Simulation summary

Within LDA, Zr6O2N (Pnnm) is found to have a shear modulus of 104 GPa and a Young's modulus of 262 GPa.
BeAl2O4 (Pnma) was studied in r²SCAN+rVV10, where its shear modulus equals 165 GPa and its Young's modulus equals 403 GPa. Measurements on it find a shear modulus of 160 GPa (single crystal, aggregate average of measured single-crystal elastic constants) and a Young's modulus of 446 GPa.
Within r2SCAN, Ta3SiTe6 (Pnma) is found to have a shear modulus of 20 GPa and a Young's modulus of 50 GPa.
lead tungsten oxide (Pb2WO5) (C2/m) was studied in r²SCAN+U, where its shear modulus equals 16 GPa and its Young's modulus equals 42 GPa.
CdIn4As4Se (R3m) was studied in r²SCAN+rVV10, where its shear modulus equals 25 GPa and its Young's modulus equals 67 GPa.
Within r2SCAN, MgScGaO4 (R3m) is found to have a shear modulus of 74 GPa and a Young's modulus of 194 GPa.
Ba2GdCu3O7 (Gd-123) (Pmmm) was studied in r²SCAN+U, where its shear modulus equals 63 GPa and its Young's modulus equals 161 GPa.
holmium cobalt carbide (HoCoC) (P42/mmc) was studied in r2SCAN, where its shear modulus equals 69 GPa and its Young's modulus equals 178 GPa.
bismuth indium gallium sulfide (BiIn2GaS6) (P21/m) was studied in r²SCAN+rVV10, where its shear modulus equals 25 GPa and its Young's modulus equals 62 GPa.
NbBr4Cl (P-1) was studied in r²SCAN+rVV10, where its shear modulus equals 7 GPa and its Young's modulus equals 18 GPa.
Within r2SCAN, SrCu6Si2 (P4/mmm) is found to have a shear modulus of 56 GPa and a Young's modulus of 142 GPa.
thorium osmium silicide (Th2OsSi2) (C2/m) was studied in r²SCAN+rVV10, where its shear modulus equals 56 GPa and its Young's modulus equals 144 GPa.
lead zirconium sulfide (PbZr4S8) (R-3m) was studied in r2SCAN, where its shear modulus equals 28 GPa and its Young's modulus equals 69 GPa.
Within r2SCAN, scandium zirconium nitride (ScZr2N2) (Immm) is found to have a shear modulus of 99 GPa and a Young's modulus of 246 GPa.
Y6C2N (C2/m) was studied in r²SCAN+rVV10, where its shear modulus equals 32 GPa and its Young's modulus equals 83 GPa.
Within r2SCAN, rubidium iron phosphide (RbFe2P2) (I4/mmm) is found to have a shear modulus of 30 GPa and a Young's modulus of 72 GPa.
Within r2SCAN, LaSb3S6 (P21/m) is found to have a shear modulus of 15 GPa and a Young's modulus of 38 GPa.
Y16Si31P (Fmm2) was studied in PBEsol, where its shear modulus equals 37 GPa and its Young's modulus equals 97 GPa.
Within r²SCAN+rVV10, ScSbSe3 (P21/m) is found to have a shear modulus of 15 GPa and a Young's modulus of 38 GPa.
Within r2SCAN, TlBSe3 (Cc) is found to have a shear modulus of 10 GPa and a Young's modulus of 26 GPa.
Within r2SCAN, half-Heusler ZrIrAs (F-43m) is found to have a shear modulus of 68 GPa and a Young's modulus of 179 GPa.
Within r²SCAN+U, Ca3Ni4Cr(SO4)8 (P-1) is found to have a shear modulus of 40 GPa and a Young's modulus of 102 GPa.
Within r²SCAN+rVV10, PbLa3I3 (I4132) is found to have a shear modulus of 16 GPa and a Young's modulus of 41 GPa.
Within r2SCAN, LiIr4Al3 (I4/mmm) is found to have a shear modulus of 134 GPa and a Young's modulus of 335 GPa.